First-principles data

crystal & space group & system & expt. & theory & volume [Å³ per atom] \\
\hline
diamond-cubic germanium & No. 227 & +0.75% biaxial strain in the (001) plane & unstrained Ge (Fd-3m): volume = 22.64 Å³/atom (298 K, diffraction) & PW91 & 24 \\
Ga₂Ni & No. 164 & - & - & DFT-r2SCAN & 14 \\